LDA run on V₄Si₃GeS₄ (I-42m) finished: theoretical E_gap = 0.00 eV
r2SCANh run on alpha-Li₂O, biaxial ε_∥ = +2.4%, (110) plane finished: theoretical E_gap = 6.43 eV; vs measured: unstrained Li2O (Fm-3m): optical gap 6.6 eV (optical absorption)
HSE03+SOC run on PtAlSi (P4/nmm) finished: theoretical E_gap = 0.00 eV
GGA-PBEsol run on In5Al2P4As3 (R3m) finished: theoretical E_gap = 0.48 eV